According to PBEsol, V₃Se₄ (space group #176) has a volume per atom of 18.2 Å³ per atom. In experiments on V3Se4 (C2/m), the volume is 18.24 Å³/atom (diffraction).
At the r²SCAN level, Ti₂W₂AlC₃ (space group #194) shows a signed distance to the hull of all other phases (positive above) of 18 meV per atom, an energy of cohesion of 7.04 eV/atom and a N(E_F) of 0.35 per eV per atom.
At the HSE06 level, LiAgCdSiO₄ (space group #82) shows a calculated smallest direct gap of 3.20 eV.
According to r²SCAN, PbSm2ZrO7 (space group Ama2) has a ρ of 7.74 g/cm^3 and a signed distance to the hull of all other phases (positive above) of 33 meV per atom.